Calculated properties

Zn$_{5}$Hf in Cmmm was studied in r2SCAN-L, where its theoretical band-gap energy equals 0.00 eV.
vacancy-ordered double perovskite Cs$_{2}$TeBr$_{6}$ was studied in HSE06@PBE, where its theoretical band-gap energy equals 2.69 eV. Measurements on it find an optical gap of 2.68 eV (powder, UV-visible absorption).
PbBaTe$_{2}$ in R$\bar{3}$m was studied in DD-r2SCANH, where its theoretical band-gap energy equals 2.43 eV.
Within HSE06 hybrid DFT, Ag2In2SeS3 in C2 is found to have a theoretical band-gap energy of 1.38 eV.